- AgCuNiSnTe₄ [I-4]: HSE06 hybrid DFT calculated band gap E_g 0.00 eV
- NbRh [Pm-3m]: r2SCAN meta-GGA volume per atom 16.0 A^3/atom; vs expt.: NbRh (P4/mmm): volume = 15.38 Å³/atom (diffraction)
- Ca3Hg2P4 [C2/m]: DFT (PBEsol) calculated band gap E_g 0.00 eV
- NaBiSn2O6 [Imm2]: r2SCAN meta-GGA (remark: without LO-TO splitting) highest Γ-point phonon frequency 737 cm-1
- ordered Sr₂Si₀.₅Ge₀.₅O₄ [F222], under +1.5% shear between [100] and [001]: B3LYP calculated minimum direct band gap 5.679 eV, strain energy per atom 0.385 meV atom⁻¹, shear stress 0.513 GPa
- B19 MoIr [Pmma]: PBEsol+DMFT largest local d moment surviving at long times in the paramagnet 0.061 Bohr magnetons, instantaneous d-shell moment (maximum over sites) 1.758 Bohr magnetons, m*/m_band 1.071
- ordered Mg₀.₇₅Hg₀.₂₅O [Pmm2]: DFT (PBEsol) heat of formation -2.02 eV per atom
- YbLu₃Co₈ [P-4m2]: HISS near-Fermi-level density of states (DOS, window half-width ≈ 0.4 eV) 0.298 states/eV per atom, spin polarisation of the electronic states near the Fermi level 3.25 %, max. atomic spin moment m_s 1.846 Bohr magnetons
- Ca₂Sn₃O₈ [C2/m], -2% axial strain in the [010] direction: optB88-vdW volume per atom 14.3 A^3/atom
- SnGe3C2 [P3m1], +1.6% biaxial strain in the (0001) plane, other dimensions held: PET-OMAD-S (machine-learned potential) strain energy per atom 6.098 meV atom⁻¹, mean in-plane stress (negative in compression) 3.533 GPa
- PtZn₂Al [Pmmn]: SG4 near-Fermi-level density of states (DOS, window half-width ≈ 0.2 eV) 0.272 states/eV per atom
- Na₄AuBr₂Cl [P2/m]: DFT (PBEsol) volume per atom 25.2 A^3/atom